With v2-sregTM, we obtain for the point defect Ga_Ge in Al3Ge2NiY3 (space group No. 157) (1 out of 6) a density of states within about 0.4 eV of the Fermi energy of 0.433 states/eV per atom. With LDA, we obtain for the (010) surface of Pt6Cu5Al (space group Cmmm) (11.7 Å film) a density of states within about 0.2 eV of the Fermi energy of 0.499 states/eV per atom. With r2SCAN+D3(BJ), we obtain for the point defect V_K^× in potassium tetrafluoropalladate(II) (space group No. 123) (28 atoms/cell) a total spin magnetic moment of the cell of 1 Bohr magnetons and a maximum site-projected spin moment of 0.201 Bohr magnetons. Calculations on CoFe6 (space group No. 139) with r2SCAN yield a magnetic moment per atom of 2.5 μB per atom. With r2SCAN+rVV10, we obtain for the point defect Nb_Ge in orthorhombic copper metagermanate (1 out of 6) (remark: not the ground state) a calculated maximum bandgap in the neighbourhood of the Fermi energy of 0.883 eV and a calculated HOMO-LUMO gap of 0.000 eV. Experiment gives undoped CuGeO3 (Pmma) an optical gap of 3.5 eV (roughly, at an unstated temperature, from the absorption edge). With r2SCAN, we obtain for the (100) surface of Zr4NiGe (space group I422) (9.7 Å film) a calculated band gap E_g of 0.0 eV. With HLE17, we obtain for BiCs3CuRb2Sb (space group No. 160) (remark: doubtful) a m_h* (harmonic average over directions) of 1.446 m_0. With HSE06, we obtain for the point defect V_Ti^× (site 2 of 2) in NbO8Ti3 (space group No. 71) (36 atoms/cell) a density of states within about 0.4 eV of the Fermi energy of 0.186 states/eV per atom. Calculations on AsCr3Hf3P2 (space group No. 189) with HSE06 yield a formation energy from the elements of -0.6 eV per atom. With LDA, we obtain for a sheet of HfZrSSe3 (space group Cm) (2 layers) a calculated band gap E_g of 0.4 eV. With HISS, we obtain for the (010) surface of V2CuGa (space group P21/m) (9.4 Å film) (remark: doubtful: it includes the strain energy of another functional's geometry) a specific surface energy of 2.1 J/m². With rVV10, we obtain for Bi2In2STe5 (space group No. 6) a volume of 33 Å3/atom.